With PBEsol, we obtain for IrNi5 (Cmmm) (-2.25% biaxial strain in the (010) plane) a lowest q = 0 optical phonon frequency ν_opt (minus sign if imaginary) of 152.2 1/cm.
With MACE-MPA-0 (machine-learned potential), we obtain for tetragonal Mg2NbPd3 (#123) (+1% biaxial strain in the (100) plane) a lowest q = 0 optical phonon frequency ν_opt (minus sign if imaginary) of 71.08 1/cm.
With r2SCAN, we obtain for BaAuO2 (P63/mmc) (+3.38% shear strain between [0001] and [11-20]) a lowest q = 0 optical phonon frequency ν_opt (minus sign if imaginary) of 25.17 1/cm.
With PBEsol, we obtain for SrMgRh2Ge2 (P-3m1) a lowest q = 0 optical phonon frequency ν_opt (minus sign if imaginary) of 103.2 1/cm, an ab-plane electron-phonon resistivity at room temperature of 14.94 μΩ-cm, a c-axis resistivity due to electron-phonon scattering at room temperature of 71.08 μΩ-cm, an electron-phonon coupling strength λ of 0.378 and an electron mean free path at room temperature of 7.412 nm.
With PBEsol, we obtain for GaAl2N3 (I-4m2) (-4.5% uniaxial strain along [001], other dimensions held) a lowest q = 0 optical phonon frequency ν_opt (minus sign if imaginary) of 217.0 1/cm, a mean clamped-ion dielectric constant of 4.897, a long-wavelength index of refraction (isotropic average) of 2.213 and a birefringence (ne − no) of 0.002. In the lab, GaAl2N3 (alloy, P63mc) shows a refractive index of 2.211 (film, along c, prism coupling at 632.8 nm).
Calculations on AuSnSb2 (Cmmm) (at 2 GPa) with rev-vdW-DF2 yield a lowest q = 0 optical phonon frequency ν_opt (minus sign if imaginary) of 58.02 1/cm.
With rVV10, we obtain for SnSc4S7 (P-3m1) a lowest q = 0 optical phonon frequency ν_opt (minus sign if imaginary) of 19.64 1/cm.
With HISS+SOC, we obtain for WIrGe (F-43m) a lowest q = 0 optical phonon frequency ν_opt (minus sign if imaginary) of 187.3 1/cm.
Calculations on tetragonal YV2Sn2 (#139) with PBEsol yield a lowest q = 0 optical phonon frequency ν_opt (minus sign if imaginary) of 64.37 1/cm.
With GAM, we obtain for tetragonal Hg4SSe2Te (#115) a lowest q = 0 optical phonon frequency ν_opt (minus sign if imaginary) of 11.87 1/cm.
With PET-OMAD-S (machine-learned potential), we obtain for trigonal SiC (#156) (+1.5% uniaxial strain along [11-20]) a lowest q = 0 optical phonon frequency ν_opt (minus sign if imaginary) of 159.5 1/cm.
Calculations on B27 TiSi (+2.25% shear strain between [100] and [010]) with CHGNet 0.3.0 (machine-learned potential) yield a lowest q = 0 optical phonon frequency ν_opt (minus sign if imaginary) of 122.4 1/cm.